DFT results

BLYP predicts that C₂CeNi (Amm2, no. 38) has a local spin moment on Ce of 0.68 μ_B. As measured, it has an ordered moment of 0.25 μB (orthorhombic C2CeNi type, for Ce, neutron diffraction).
SCAN predicts that C15 CePt₂ has a local spin moment on Ce of 0.89 μ_B.
LDA gives skutterudite CeFe₄P₁₂ a local spin moment on Ce of 0.00 μ_B.
AM05 gives B₆Ce (Pm3̄m, no. 221) a local spin moment on Ce of 0.56 μ_B. As measured, B6Ce (Pm-3m) has an ordered moment of 0.7 μB (CaB6 type, for Ce, 1.3 K).
HSEsol predicts that Ce15B8N25 (R-3c) has a local spin moment on Ce of 0.92 μ_B.
LDA gives Ce3Al (P63/mmc) a local spin moment on Ce of 0.00 μ_B.